Q: What does DFT-r2SCAN give for Hf3TiTa4Si4 [Amm2] (-3% uniaxial strain along [010], other dimensions held) (remark: doubtful)?
A: The energy relative to the unstrained cell is 19.96 meV/atom.

Q: What does MACE-MPA-0 (machine-learned potential) give for CdScSbS [R3m]?
A: The volume is 30.9 Å³/atom.

Task: estimate the DFT (LDA) result for Hf3Zr3PtSb2 [P-62m] (remark: doubtful: it includes the strain energy of another functional's geometry).
Answer: formation energy -0.75 eV/atom

Task: estimate the DFT-r2SCAN result for MoIr3 [I4/mmm].
Answer: density 19.22 g/cm³, mean distance to the nearest neighbour 2.736 Å, lattice constant a 3.881 Å, lattice constant c 7.716 Å and mean distance from the Ir site to its 12 nearest neighbours 2.739 Å

Task: estimate the DFT-r2SCAN result for Co6NiTa2V2 [P3m1] (biaxial ε∥ = -3%, (0001) plane).
Answer: strain normal to the (0001) plane 2.473 %

Q: What does DFT-PBEsol give for CsBH2F2 [P-4m2] (Pmm2 order with 67% unlike pairs)?
A: The bulk modulus is 13 GPa.

Q: What does PET-MAD-S 1.6 (machine-learned potential) give for CaPdAs [P-6m2]?
A: The volume is 21.0 Å³/atom.

Q: What does TM give for VCr5Sn2 [P-4m2] (same cell size and shape as VMo5Sn2) (remark: doubtful)?
A: The net magnetic moment is 0.27 μB/atom.

Q: What does HSE12 give for MgTiPd4 [Cmmm]?
A: The calculated band gap is 0.00 eV.

Task: estimate the rev-vdW-DF2 result for Ru3PtNi2 [Pmma].
Answer: density of states within about 0.4 eV of the Fermi level 1.450 states/eV per atom

Q: What does WC give for RuPdSb [F-43m]?
A: The density of states within about 0.2 eV of the Fermi level is 0.611 states/eV per atom and the mean Fermi velocity is 4.933 10⁵ m/s.

Q: What does DFT-r2SCAN give for Rb2Li4UO6 [P-3m1]?
A: The formation energy is -2.30 eV/atom.

Q: What does PBEsol+DMFT give for Ni6AgAl2 [Fmmm] (on the lattice of Pd6AgAl2)?
A: The largest lasting moment of a d shell in the paramagnet is 0.353 μB, the largest instantaneous moment of a d shell is 1.029 μB and the mass enhancement of the quasiparticles is 2.200.

Task: estimate the DFT-r2SCAN result for LaRuVSi2 [I-4m2].
Answer: density of states within about 0.2 eV of the Fermi level 0.677 states/eV per atom, spin polarisation near the Fermi level 57.28 %, shear modulus (Hill average) 51.86 GPa, Young's modulus (Hill average) 134.9 GPa, elastic constant C11 170.7 GPa and elastic constant C12 74.83 GPa

Q: What does DFT-PBEsol give for Mo2Rh3 [I4/mmm] (same cell size and shape as Hf2Rh3)?
A: The mean distance to the nearest neighbour is 2.673 Å and the mean distance from the Mo site to its 14 nearest neighbours is 2.945 Å.

Task: estimate the DFT-HSE06 result for TiAg2Al [P4/mmm].
Answer: net magnetic moment 0.33 μB/atom

Task: estimate the DFT-PBEsol result for Ag5Zn3 [P2/m].
Answer: volume 15.6 Å³/atom

Task: estimate the mBJ result for CaSe2 [C2/c] (remark: doubtful).
Answer: mean electron effective mass 0.20 m_e

Task: estimate the PBEsol+SOC result for Fe3Pt2Ni [C2/m] (9 GPa).
Answer: net magnetic moment 1.56 μB/atom

Q: What does rVV10 give for C5H6N2O5 [P-1] (biaxial ε∥ = +2.4%, (001) plane) (remark: doubtful)?
A: The mean electron effective mass is 6.71 m_e.

Task: estimate the LAK result for Bi2Ir2O7 [Fd-3m] (+1.5% biaxial strain in the (111) plane).
Answer: reflectance at 589 nm 12.81 %, refractive index at 589 nm 2.098, extinction coefficient at 589 nm 0.167, refractive index at 193 nm 1.612 and extinction coefficient at 193 nm 1.628

Q: What does DFT-PBEsol give for Cd2SnS3 [C2/c]?
A: The bulk modulus is 74 GPa.

Q: What does DFT-PBEsol give for NiV2MoO6 [R3] (remark: not the ground state)?
A: The net magnetic moment is 0.05 μB/atom.

Q: What does AM05 give for Ta6FeBi2 [P-62m]?
A: The volume is 18.3 Å³/atom.

Task: estimate the DFT-HSE06 result for Ru3RhCo6 [P3m1] (+3% [1-100] uniaxial strain) (remark: doubtful).
Answer: density of states within about 0.2 eV of the Fermi level 0.431 states/eV per atom

Task: estimate the DFT-r2SCAN result for RhPt8 [I4/mmm] (-0.75% uniaxial strain along [001]).
Answer: calculated band gap 0.00 eV

Task: estimate the mBJ result for AlBNP [C2/m] (10 GPa).
Answer: hole mass (harmonic mean over directions) 0.632 m_e

Q: What does SevenNet-l3i5+D3(BJ) (machine-learned potential) give for Hf4SnS9Se [P3m1]?
A: The elastic constant C44 is 14.34 GPa and the Poisson's ratio (Hill average) is 0.247.

Task: estimate the DFT-HSE06 result for RaSb2O6 [P-31m] (biaxial ε∥ = -1.5%, (0001) plane).
Answer: calculated band gap 4.86 eV

Q: What does DFT-r2SCAN give for NbPdSi [Pnma] (biaxial ε∥ = +2%, (001) plane)?
A: The density of states within about 0.4 eV of the Fermi level is 0.522 states/eV per atom, the energy relative to the unstrained cell is 11.88 meV/atom and the mean in-plane stress, positive in tension is 6.249 GPa.

Q: What does PET-OMat-S (machine-learned potential) give for CaPtSi3 [Cmmm]?
A: The volume is 18.7 Å³/atom.

Task: estimate the DFT-HSE06 result for KCrS2O8 [P-3].
Answer: net magnetic moment 0.25 μB/atom
Measurements on it find a saturation moment per atom of 0.25 μB (powder, 1.8 K, magnetisation against field).